Computed values

1. Li₃Ta₂BiO₉ [No. 164]: HSE06 mean atomic volume 12.6 A^3/atom
2. MgGeZn₃O₅ [No. 44]: PBEsol mean atomic volume 12.6 A^3/atom
3. Co4Ni [Immm]: r2SCAN mean atomic volume 10.7 A^3/atom
4. CoAsO₄ [No. 12], -1.2% (100) biaxial strain: HSE06+D3(BJ) mean atomic volume 9.9 A^3/atom
5. rocksalt indium mononitride, [110] axis strained uniaxially by -3%: r2SCAN mean atomic volume 12.4 A^3/atom [experiment: unstrained InN (P63mc): volume = 15.39 Å³/atom (diffraction)]
6. LiIrBi₂O₆ [No. 146], -3.6% (112̄0) biaxial strain: r2SCAN mean atomic volume 12.1 A^3/atom
7. Au₂AgCuIn₂ [No. 115]: HSE06 mean atomic volume 21.3 A^3/atom
8. rocksalt cadmium monoxide, -0.75% (110) biaxial strain: HSE06 mean atomic volume 12.9 A^3/atom [experiment: unstrained CdO (Fm-3m): volume = 12.95 Å³/atom (diffraction)]